Calculations on monoclinic Sc₂GeO₅ [C2/c] with SG4 yield a V/N of 12.6 Å^3/atom. When it is measured, the volume is 12.69 Å³/atom (diffraction).

Calculations on GdZn2SiGe [P4/mmm] with MACE-MPA-0 (machine-learned potential) yield a V/N of 18.4 Å^3/atom.

Calculations on W3Pt [Pm-3n] with GGA-PBEsol yield a V/N of 15.5 Å^3/atom.

With r2SCAN-L, we obtain for tetragonal Pt₅AlGe [P4/mmm] a V/N of 15.9 Å^3/atom.

Calculations on NbCr5Mo6 [Immm] with r²SCAN yield a V/N of 14.1 Å^3/atom.

With SevenNet-l3i5 (machine-learned potential), we obtain for monoclinic FeSi [P2₁/c] a V/N of 11.0 Å^3/atom.

Calculations on monoclinic Pb₂Hf₂ZrO₈ [C2/m] (external pressure of 20 GPa) with GGA-PBEsol yield a V/N of 13.3 Å^3/atom.

With r2SCAN+rVV10, we obtain for triclinic C₉H₁₁NO₃ [P1] a V/N of 8.6 Å^3/atom. Experiment gives C9H11NO3 (P1) a volume of 9.32 Å³/atom (173 K, diffraction).

With PET-OMat-S (machine-learned potential), we obtain for rhombohedral In₂Ga₃P₄Sb [R3m] a V/N of 24.9 Å^3/atom.

Calculations on rhombohedral Cd₃ZnS₂Te₂ [R3m] (biaxially strained by +1% in the (0001) plane) with Stillinger-Weber (force field) yield a V/N of 28.2 Å^3/atom.

Calculations on LaPdAuSn2 [P4/nmm] (-0.75% uniaxial strain along [110]) with r²SCAN yield a V/N of 23.4 Å^3/atom.

With GGA-PBEsol, we obtain for rhombohedral Co₅PdMn₂ [R3m] a V/N of 11.0 Å^3/atom.

Calculations on orthorhombic Sr₂FeO₃H [Immm] with HSE12s yield a V/N of 13.0 Å^3/atom.

Calculations on tetragonal MnFePtNi₉ [P4mm] (biaxially strained by -3.6% in the (001) plane) with GGA-PBEsol yield a V/N of 10.7 Å^3/atom.

Calculations on Pb3SeTe2 [Cmmm] with PET-OMat-S (machine-learned potential) yield a V/N of 30.6 Å^3/atom.

With SCAN+rVV10, we obtain for cubic NaBaTiBiO₆ [F-43m] (biaxially strained by -1% in the (001) plane) a V/N of 13.0 Å^3/atom.

Calculations on orthorhombic Ta [Cccm] with spline MEAM (force field) yield a V/N of 18.9 Å^3/atom. In the lab, Ta (P-421m) shows a volume of 18.41 Å³/atom (diffraction).

Calculations on Fe3Ni4Si [I4/mmm] with PET-OMat-S (machine-learned potential) yield a V/N of 11.1 Å^3/atom.

Calculations on rhombohedral LiGaO₂ [R-3m] with MS2 yield a V/N of 10.7 Å^3/atom. In the lab, LiGaO2 (Pna21) shows a volume of 10.75 Å³/atom (diffraction).

Calculations on orthorhombic Pd₂Pt₆Si [Immm] (uniaxial [010] strain of -1.5%) with r²SCAN yield a V/N of 14.8 Å^3/atom.

With r²SCAN, we obtain for cubic PbSrCrSnO₆ [F-43m] a V/N of 12.4 Å^3/atom.

With GGA-PBEsol, we obtain for orthorhombic FeRh [Pmma] (remark: not the ground state) a V/N of 12.2 Å^3/atom. In the lab, FeRh (Pm-3m) shows a volume of 13.41 Å³/atom (diffraction).

With PET-OMat-S (machine-learned potential), we obtain for orthorhombic Sc₈SnSi₃N₂ [Amm2] a V/N of 18.8 Å^3/atom.

Calculations on monoclinic In₂Ga₃P₅ [Cm] with HSE yield a V/N of 22.3 Å^3/atom.